Computed values

| Formula | Symmetry | measured | Method | Bulk modulus [GPa] |
|---|---|---|---|---|
| eitelite Na$_2$MgC$_2$O$_6$ | - | bulk modulus = 68.6 GPa (single crystal, synchrotron single-crystal XRD in a diamond-anvil cell) | DFT (PBE) | 62 |
| indium phosphide | - | bulk modulus = 72.9 GPa | optB86b-vdW | 63 |
| alpha-tin | Fd$\bar{3}$m, no. 227 | bulk modulus = 42.6 GPa (α (diamond cubic)) | revPBE | 33 |
| antifluorite beryllium carbide | - | - | HSEsol | 216 |